ThAl2 (P6/mmm): calculated and measured properties

Formation energy: experiment: -140 kJ/mol, or -0.485 eV/atom (formation enthalpy, 298 K, direct synthesis calorimetry) | calculated: LDA+SOC -0.425 eV/atom; LDA -0.404 eV/atom; PBE -0.445 eV/atom; MACE-MPA-0 (machine-learned potential) -0.447 eV/atom; r2SCAN -0.501 eV/atom; SevenNet-l3i5 (machine-learned potential) -0.467 eV/atom; r²SCAN+rVV10 -0.494 eV/atom; PBEsol -0.418 eV/atom
Lattice constant c: experiment: 4.164 Å (AlB2 type, X-ray powder diffraction); 4.173 Å (C32); 4.162 Å (AlB2 type) | calculated: r2SCAN 4.19 Å
Volume: experiment: 23.13 Å³/atom (diffraction) | calculated: SevenNet-l3i5 (machine-learned potential) 23.43 Å³/atom; PBE 23.42 Å³/atom; LDA+SOC 22.29 Å³/atom; LDA 22.35 Å³/atom; r²SCAN+rVV10 23.27 Å³/atom; MACE-MPA-0 (machine-learned potential) 23.28 Å³/atom; PBEsol 22.79 Å³/atom; r2SCAN 23.45 Å³/atom
Density: experiment: 6.85 g/cm³ (AlB2 type, powder, X-ray density); 6.84 g/cm³ (AlB2 type, powder, experimental density); 6.822 g/cm³ (X-ray density) | calculated: r²SCAN+rVV10 6.8 g/cm³; PBE 6.76 g/cm³; LDA 7.08 g/cm³; PBEsol 6.95 g/cm³; r2SCAN 6.75 g/cm³
Lattice constant a: experiment: 4.393 Å (AlB2 type, X-ray powder diffraction); 4.412 Å (C32) | calculated: r2SCAN 4.403 Å